[r2SCAN] CuZnO2 [P3m1] (remark: doubtful: it includes the strain energy of another functional's geometry): structural energy difference relative to the R3m form = 0.59 meV per atom
[PBEsol] Co2PtNi2 [R3m], biaxial ε∥ = -1.2%, (0001) plane: net magnetic moment μ = 0.98 μB per atom
[r2SCAN] ordered Sn0.25Si0.75O2 [C2/m], biaxial ε∥ = +0.5%, (100) plane: longest Si–X distance (X = first-shell neighbor) = 1.878 Å, out-of-plane strain normal to (100) = -0.485 %
[r²SCAN+D3(BJ)] Ga3Se2S, nanosheet (remark: doubtful): conduction-band effective mass = 0.22 m₀
[HSE06@PBE] LiBiCl4, nanosheet, strained +0.75% along both in-plane axes: ionization energy = 8.22 eV
[PBE] ordered PbS0.75Se0.25 [R-3m], ε_[0001] = -1.6%, uniaxial: wavenumber of the lowest-lying optical phonon at the Brillouin zone centre (negative if imaginary) = 29.72 cm⁻¹
[PET-MAD-S 1.6 (machine-learned potential)] Ti3Mo3Si4 [Amm2]: bulk modulus B = 178 GPa
[LDA] antifluorite Be2Si, biaxial ε∥ = +1%, (001) plane: cell volume per atom = 11.8 Å³ per atom
[B3LYP] indium disilicate [C2/m]: calculated electronic band gap = 4.74 eV
[HSE06] rutile titania, under uniaxial strain of +1.5% in the [001] direction, other dimensions fixed: calculated electronic band gap = 3.36 eV [measured: unstrained TiO2 (rutile, P42/mnm): band gap = 3.05 eV (crystalline)]
[PBE] HfTa2NbO8 [Imm2], +1.6% biaxial (100) strain at constant perpendicular cell length: calculated electronic band gap = 0.00 eV
[PBE0@PBE] InGa3Se2S2 [P3m1], +1.5% uniaxial strain along [1-100]: calculated electronic band gap = 2.25 eV
[PBE] LaNi3B [Imma]: unit-cell edge length a = 4.938 Å, length of lattice vector b = 7.109 Å, c-axis lattice parameter = 8.268 Å [measured: a = 4.97, b = 7.134, c = 8.3 Å (X-ray diffraction, on the paper's own axes)]
[PBE0@PBE] GaB3N3P [Pmm2]: calculated electronic band gap = 3.02 eV
[PBE] GaVC2 [R3m] (remark: without LO-TO splitting): highest optical phonon frequency at Γ = 782 cm⁻¹
[PBEsol] silicon dioxide [C2221], biaxial ε∥ = -3%, (100) plane: conduction-band effective mass = 0.54 m₀ [measured: SiO2 (amorphous): electron mass = 0.5 m_e (film, tunnelling effective mass, thermally grown thin oxide, Fowler-Nordheim tunnelling)]
[PBE] GeSi2 [C2/c], -3.6% biaxial strain in the (001) plane, other dimensions held: calculated direct band gap = 0.895 eV
[r²SCAN+D3(BJ)] Ca3PSb [Pmm2], biaxial ε∥ = -0.75%, (010) plane: calculated electronic band gap = 0.58 eV
[GFN1-xTB (tight binding)] cubic aluminum arsenide, +1.6% biaxial (110) strain at constant perpendicular cell length: total energy per atom referenced to zero strain = 5.025 meV per atom, half-trace of the in-plane stress tensor (compression negative) = 2.260 GPa
[PBE+rVV10L] akimotoite (magnesium metasilicate): calculated electronic band gap = 5.64 eV [measured: MgSiO3 (enstatite, Pbca): band gap = 8.8 eV (300 K, normal-incidence specular reflectance)]
[PBE] CuPt-ordered In0.5Ga0.5As, biaxial ε∥ = -1%, (0001) plane: out-of-plane strain normal to (0001) = 0.501 %
[PBEsol] CdGePAs [R3m], ε_[0001] = -2%, uniaxial: electronic DOS in a window of about ±0.2 eV centered on the Fermi energy = 0.337 states/eV per atom, total energy per atom referenced to zero strain = 2.653 meV per atom, uniaxial stress (+ tensile, − compressive) = -1.746 GPa
[LDA] Mg2SnGeO6 [R3]: calculated electronic band gap = 3.15 eV
[r2SCAN] tin(II) selenide, nanosheet: EA = 3.24 eV
[LAK] chromium(II) selenide [P63/mmc]: cell volume per atom = 19.5 Å³ per atom [measured: volume = 17.69 Å³/atom (diffraction)]
[PBEsol] In7GaAs6Sb2 [Pm], +1.6% biaxial (100) strain at constant perpendicular cell length: mean NN distance = 2.644 Å, minimum first-shell distance around As = 2.486 Å, longest As–X distance (X = first-shell neighbor) = 2.703 Å
[PBEsol] MnFeAs [P4/nmm]: unit-cell edge length a = 3.657 Å, c-axis lattice parameter = 5.769 Å, ρ = 7.995 g/cm^3, mean NN distance = 2.366 Å, minimum first-shell distance around Fe = 2.338 Å, longest Fe–X distance (X = first-shell neighbor) = 2.631 Å [measured: a = 3.735, c = 6.035 Å (Cu2Sb type)]
[PBE] PbCaSn2O6 [P4/mmm], at 12 GPa: cell volume per atom = 12.8 Å³ per atom
[PBE] ZrWC [P3m1]: bulk modulus B = 219 GPa
[WC] sphalerite (zinc(II) sulfide): formation energy per atom = -0.91 eV per atom [measured: formation enthalpy = -206 kJ/mol (zincblende, 298.15 K)]
[PBE] BaAl2TiO6 [P4/mmm] (remark: doubtful: it includes the strain energy of another functional's geometry): formation energy per atom = -2.47 eV per atom
[LDA] MgBi2TiO6 [R3]: unit-cell edge length a = 5.523 Å, c-axis lattice parameter = 13.64 Å, ρ = 8.104 g/cm^3, mean NN distance = 2.020 Å